Q: What does r²SCAN give for ScTc2Si (No. 63)?
A: The net magnetization is 0.00 μB/atom.

Task: estimate the PBE result for Cs2Pd3Se4 (No. 69).
Answer: formation energy from the elements -0.76 eV/atom

Q: What does a learned potential, on a structure that the potential relaxed and DFT didn't give for Lu2HgF8 (Cm)?
A: The equilibrium volume V0 from ML force field relaxation only (no DFT relaxation) is 12.21 A^3/atom, the energy of formation ΔEf from a machine-learned interatomic potential at the geometry optimized with that potential rather than DFT is -3.586 eV/atom and the energy relative to competing phases from a machine-learning potential, on a geometry optimized with the potential but not with DFT is 48 meV atom⁻¹.

Q: What does r2SCAN+U give for Cs2Ra2V3F12 (R-3)?
A: The calculated Eg is 2.70 eV.

Task: estimate the HSE06 result for ordered PbGe0.5Si0.5O3 (No. 11).
Answer: calculated Eg 4.33 eV

Task: estimate the r²SCAN result for Na3MgNbO5 (No. 2).
Answer: net magnetization 0.00 μB/atom

Q: What does PBE give for CaNiCr2O6 (No. 15)?
A: The V/N is 12.1 A^3/atom.

Task: estimate the a Pourbaix diagram (r2SCAN, with tabulated energies of ions and oxides) result for Cu2MgO4 (No. 227) (pH: 7).
Answer: energy above the Pourbaix hull at pH = 7 and E = 1.23 V 0.14 eV/atom, atomic fraction lost to dissolution or gas evolution at pH 7 and 1.23 V (excluding O and H) 33 % and PBR based on oxygen-containing solid products (pH 7, 1.23 V) 0.6